Rb$_2$Ca$_3$Br$_8$ [C2/m]
functional: r²SCAN+rVV10
electron density of states mass: 0.41 m_e
effective density of conduction states at 300 K: 6.7e+18 per cm³
distance to the next conduction band: 0.41 eV
hole mass: 7.1 m_e
hole density of states mass: 8.3 m_e
effective density of valence states at 300 K: 6e+20 per cm³

Ta$_4$Nb$_3$W [Pmna]
functional: r2SCAN
calculated band gap: 0.00 eV

C6H16Cl6HfN2S2 [P21/c]
functional: r²SCAN+rVV10
hole mass (at 7° from c): 5.1 m_e
hole mass (along b): 17 m_e
hole mass (at 7° from the normal to the bc plane): 20 m_e

scandium [P6$_3$/mmc]
functional: r2SCAN
volume: 25.0 Å³ per atom
measured: Sc (Fm-3m): volume 23.41 Å³/atom (diffraction)

vanadium dioxide fluoride [Cc]
functional: HSE06
calculated least direct gap: 3.23 eV
calculated band gap with spin-orbit coupling: 3.17 eV

La$_4$SnSiTe$_2$ [P2/m]
functional: r²SCAN+rVV10
states at the Fermi level per eV per atom of its element (La 5d): 0.12
states at the Fermi level per eV per atom of its element (La 4f): 0.024
states at the Fermi level per eV per atom of its element (Sn 5s): 0.00
states at the Fermi level per eV per atom of its element (Sn 5p): 0.24
states at the Fermi level per eV per atom of its element (Si 3p): 0.13
states at the Fermi level per eV per atom of its element (Te 5s): 0.00

CsMnN2 [Cmce]
functional: r²SCAN with spin–orbit coupling
orbital moments (spins along a, Mn): -0.009 μB
orbital moments (spins along b, Mn): -0.009 μB

Cs$_2$PbZnBr$_6$ [Fm$\bar{3}$m]
functional: r²SCAN+rVV10
formation energy: -1.45 eV per atom

Sr$_5$B$_4$TeO$_{14}$ [P4/mnc]
functional: r2SCAN
elastic constant (C11): 122 GPa
elastic constant (C12): 64.4 GPa
elastic constant (C13): 55.6 GPa
elastic constant (C33): 184 GPa
elastic constant (C44): 37.3 GPa
elastic constant (C66): 60.2 GPa

Mg$_8$IrPd$_2$ [Immm]
functional: r2SCAN
elastic constant (C11): 111 GPa
elastic constant (C12): 58.4 GPa
elastic constant (C13): 60.1 GPa
elastic constant (C22): 95.0 GPa
elastic constant (C23): 63.7 GPa
elastic constant (C33): 95.1 GPa

C$_{20}$H$_{10}$F$_{10}$ [P$\bar{1}$]
functional: r²SCAN+rVV10
formation energy: -0.52 eV per atom

Sr2PtScO6 [C2/m]
functional: r2SCAN
mean Bader charge (Sr): 1.63 e
mean Bader charge (Pt): 1.84 e
mean Bader charge (Sc): 2.07 e
mean Bader charge (O): -1.20 e

VCr$_3$Rh$_4$ [I4/mmm]
functional: r2SCAN
remark: metallic, and in good metals electrons carry most of the heat
bulk over shear modulus: 1.99
longitudinal sound speed: 5.83 km/s
transverse sound speed: 3.20 km/s
mean sound speed: 3.57 km/s
Debye temperature: 445 K
minimum lattice thermal conductivity: 1.2 W/(m K)

La$_2$Pd$_2$Si [Immm]
functional: r2SCAN
states at the Fermi level per eV per atom of its element (La 5d): 0.39
states at the Fermi level per eV per atom of its element (La 4f): 0.050
states at the Fermi level per eV per atom of its element (Pd 4d): 0.11
states at the Fermi level per eV per atom of its element (Si 3p): 0.20

La$_6$CoIn$_2$N [P$\bar{1}$]
functional: r2SCAN
volume: 29.3 Å³ per atom

Pd$_4$Cu$_3$Zn$_2$ [P$\bar{3}$m1]
functional: r2SCAN
plasma frequency: 6.28 eV
rms Fermi velocity: 8.17 ×10⁵ m/s
resistivity times mean free path: 10.5 ×10⁻¹⁶ Ω m²
lowest plasma frequency: 5.96 eV
highest plasma frequency: 6.44 eV
resistivity times mean free path along best axis: 10.2 ×10⁻¹⁶ Ω m²

GeSi$_2$As$_3$ [C2/m]
functional: HSE06
calculated least direct gap: 1.43 eV
calculated band gap with spin-orbit coupling: 1.32 eV

gadolinium disulfide [P2$_1$/c], 155Gd Mössbauer resonance
functional: r2SCAN
isomer shift against a source in SmPd3 (Gd): 0.61 mm/s
quadrupole coupling (Gd): -3.32 mm/s
field gradient Vzz (Gd): -7.54 ×10²¹ V/m²
field gradient's asymmetry (Gd): 0.83

ScMgCu10 [Pmmm]
functional: r2SCAN
interband ε2 (0.5 eV): 108
interband ε2 (0.75 eV): 58
interband ε2 (1 eV): 37
interband ε2 (1.25 eV): 20
interband ε2 (1.5 eV): 12
interband ε2 (2 eV): 13

Sr2FeAlO5 [Cmc21]
functional: HSE06
calculated least direct gap: 3.65 eV

Mg2Zn2In [Cmmm]
functional: r2SCAN
mean Bader basin volume (Mg): 7.1 Å³
mean Bader basin volume (Zn): 23.3 Å³
mean Bader basin volume (In): 34.5 Å³

BaNbS$_4$ [C2/c]
functional: r²SCAN+rVV10
electrons per atom (filled shells, Ba 5p): 6.0
band centre from the Fermi level (filled shells, Ba 5p): -13.21 eV
electrons per atom (filled shells, Nb 4d): 4.0
electrons per atom (filled shells, S 3p): 4.6
band centre from the Fermi level (filled shells, S 3p): -3.49 eV

Y$_8$P$_3$NSe$_3$ [R$\bar{3}$m]
functional: r2SCAN
interband ε2 (0.5 eV): 35
interband ε2 (0.75 eV): 11
interband ε2 (1 eV): 9.0
interband ε2 (1.25 eV): 10
interband ε2 (1.5 eV): 7.3
interband ε2 (2 eV): 4.9

Ti3WRh2 [P4/mmm]
functional: r2SCAN
volume: 15.1 Å³ per atom

Pt$_{12}$GaSn$_3$ [P4/mmm]
functional: r2SCAN
interband ε2 (3 eV): 18
interband ε2 (5 eV): 8.3

PaHSeI [R3m]
functional: r²SCAN+rVV10
plasma frequency: 0.70 eV
rms Fermi velocity: 0.97 ×10⁵ m/s
resistivity times mean free path: 114 ×10⁻¹⁶ Ω m²
lowest plasma frequency: 0.40 eV
highest plasma frequency: 0.81 eV
resistivity times mean free path along best axis: 94.4 ×10⁻¹⁶ Ω m²

KSnVCl6 [P312]
functional: r²SCAN+U+rVV10
net magnetic moment: 0.22 μB per atom

Sc4TeSe3 [Pmmm]
functional: r2SCAN
permittivity at 633 nm (ε1): -3.2
permittivity at 633 nm (ε2): 3.5

C$_7$H$_8$N$_2$OS$_2$ [P$\bar{1}$]
functional: r²SCAN+rVV10
volume: 10.6 Å³ per atom
measured: volume 11.48 Å³/atom (294 K, diffraction)

Cs$_3$Rb$_2$NpO$_6$ [C2/m]
functional: r²SCAN shifted to the HSE06 gap with spin–orbit coupling
refractive index at long wavelengths: 1.83
electronic permittivity: 3.36
refractive index at 589 nm: 1.88
birefringence at long wavelengths: 0.030
birefringence at 589 nm: 0.035
Abbe number: 23

Tl4Bi2S5 [Pnma]
functional: HSE06
calculated band gap: 1.35 eV

GaSbTe$_2$ [R$\bar{3}$m]
functional: r²SCAN+rVV10
plasma frequency: 0.87 eV
rms Fermi velocity: 5.83 ×10⁵ m/s
resistivity times mean free path: 450 ×10⁻¹⁶ Ω m²
lowest plasma frequency: 0.70 eV
highest plasma frequency: 0.94 eV
resistivity times mean free path along best axis: 384 ×10⁻¹⁶ Ω m²